Calculated properties

Na2MgCl4 (space group Fd-3m) by HSE06 hybrid DFT → calculated least direct gap 6.51 eV
Tl2ZnB2O5 (space group P-1) by r2SCAN meta-GGA → calculated least direct gap 3.34 eV
Li4BaCa2Si2N6 (space group C2/m) by HSE06 hybrid DFT → calculated least direct gap 3.28 eV, calculated band gap with spin-orbit coupling 3.20 eV
TlLa2SbO6 (space group P2_1/c) by HSE06 hybrid DFT → calculated least direct gap 4.21 eV, calculated band gap with spin-orbit coupling 3.71 eV
ScGaTeO6 (space group P4_2nm) by r2SCAN+rVV10 → calculated least direct gap 2.72 eV
La2BiInO7 (space group P4122) by HSE06 hybrid DFT → calculated least direct gap 1.84 eV, calculated band gap with spin-orbit coupling 1.88 eV
BiCuRuS4 (space group P2_1) by HSE06+D3 → calculated least direct gap 1.20 eV, calculated band gap with spin-orbit coupling 1.05 eV, density 6.64 g/cm³, energy above competing phases 170 meV/atom
Mg38TeSe31S6 (space group P-6) by HSE06 hybrid DFT → calculated least direct gap 3.34 eV
K5CuO2Se (space group P4/mmm) by HSEsol → calculated least direct gap 2.66 eV, calculated band gap with spin-orbit coupling 2.58 eV, density 2.58 g/cm³, energy above competing phases -20 meV/atom
Tl8HfTi3O20 (space group Pm) by HSE06 hybrid DFT → calculated least direct gap 1.81 eV, density 9.14 g/cm³
chalcopyrite LiInTe2 (space group I-42d) by HSE06 hybrid DFT → calculated least direct gap 2.30 eV, calculated band gap with spin-orbit coupling 2.01 eV; vs experiment: band gap = 1.46 eV (chalcopyrite), band gap = 1.5 eV (tetragonal, direct)
Ca4Al2Sb2Se3 (space group P-3m1) by HSE06 hybrid DFT → calculated least direct gap 1.99 eV, calculated band gap with spin-orbit coupling 0.78 eV
AgGePH3Br3 (space group Cc) by HSE06 hybrid DFT → calculated least direct gap 3.32 eV, density 3.25 g/cm³
SnGe4Si3 (space group Amm2) by HSE06 hybrid DFT → calculated least direct gap 0.66 eV, calculated band gap with spin-orbit coupling 0.48 eV
Rb2NiSe2 (space group Immm) by r2SCAN meta-GGA → calculated least direct gap 1.13 eV, calculated band gap with spin-orbit coupling 0.79 eV
CsPrF4 (space group R-3m) by HSE06 hybrid DFT (remark: 4f levels left out) → calculated least direct gap 8.76 eV
Cs6Ag3Ta2SbTe12 (space group Cc) by HSE06 hybrid DFT → calculated least direct gap 2.03 eV, calculated band gap with spin-orbit coupling 1.90 eV
Ba3Cu2In2O5Se2 (space group I4/mmm) by HSE06 hybrid DFT → calculated least direct gap 0.98 eV, calculated band gap with spin-orbit coupling 0.90 eV; vs experiment: band gap = 1.32 eV (powder, diffuse reflectance)
InGeSe3 (space group P-31m) by r2SCAN+rVV10 → calculated least direct gap 1.42 eV
PaNTe (space group P4/nmm) by r2SCAN meta-GGA → calculated least direct gap 0.41 eV, calculated band gap with spin-orbit coupling 0.23 eV
Pb7Ti3O7I12 (space group P-3) by HSE06 hybrid DFT → calculated least direct gap 3.15 eV
La2O3 (space group C2/m) by HSE06 hybrid DFT → calculated least direct gap 4.46 eV; vs experiment: La2O3 (C-form, Ia-3): optical gap = 5.6 eV (film, onset of strong absorption, UV absorption edge)
BaMoO2F4 (space group P1) by HSE06 hybrid DFT → calculated least direct gap 5.23 eV, calculated band gap with spin-orbit coupling 5.05 eV
Li2HgS2 (space group C2/m) by HSE06 hybrid DFT → calculated least direct gap 3.26 eV, calculated band gap with spin-orbit coupling 3.03 eV
ordered Ge0.25Si0.75O2 (space group Cc) by HSE06 hybrid DFT → calculated least direct gap 6.96 eV, calculated band gap with spin-orbit coupling 6.75 eV
CaMn2O4 (space group Pnma) by r2SCAN+U → calculated least direct gap 1.58 eV
Bi2Ge2O7 (space group Fd-3m) by HSE06 hybrid DFT → calculated least direct gap 4.44 eV, calculated band gap with spin-orbit coupling 3.41 eV
Y4C7 (space group P21/c) by HSE06 hybrid DFT → calculated least direct gap 0.65 eV, calculated band gap with spin-orbit coupling 0.27 eV
BaGa4Se7 (space group Pmn2_1) by HSE06 hybrid DFT → calculated least direct gap 2.70 eV, calculated band gap with spin-orbit coupling 2.63 eV; vs experiment: BaGa4Se7 (Pc): band gap = 2.73 eV
Li4SrCa3Al4N8 (space group P1) by r2SCAN meta-GGA → calculated least direct gap 3.15 eV
Hg8Cd7PdO16 (space group P2_1/c), non-spin-polarized by HSE06 hybrid DFT → calculated least direct gap 1.56 eV, density 8.64 g/cm³
Sc2Te3 (space group Fddd) by r2SCAN+rVV10 → calculated least direct gap 0.24 eV